HSE06 gives La326 (La3Ni2O6) (I4/mmm) a volume of 14 Å³/atom. Experiment gives it a volume of 13.83 Å³/atom (298 K, diffraction).